Computed values

TaS2 in #166, -0.8% (0001) biaxial strain | rVV10 | DOS within ~0.2 eV of E_F: 0.519 states/eV per atom | average electron speed at the Fermi level: 5.078 10⁵ m/s | strain energy: 1.445 meV per atom | mean biaxial stress (tension positive): -1.498 GPa
Ti3MoSi2 in #42 | r2SCAN | DOS within ~0.2 eV of E_F: 0.729 states/eV per atom | orientationally averaged unscreened plasma frequency: 3.442 eV | direction-averaged ρλ: 13.46 10⁻¹⁶ Ω m²
CaAg3Ga in I4mm | HSE06 | DOS within ~0.2 eV of E_F: 0.340 states/eV per atom
rocksalt TaC in #225, +0.8% (110) biaxial strain | r2SCAN | DOS within ~0.2 eV of E_F: 0.304 states/eV per atom | average electron speed at the Fermi level: 9.839 10⁵ m/s | orientationally averaged unscreened plasma frequency: 8.354 eV | direction-averaged ρλ: 7.103 10⁻¹⁶ Ω m² | strain energy: 2.809 meV per atom | mean biaxial stress (tension positive): 5.171 GPa; vs experiment: unstrained TaC (Fm-3m): plasma energy 7.9 eV (fit to optical phase data)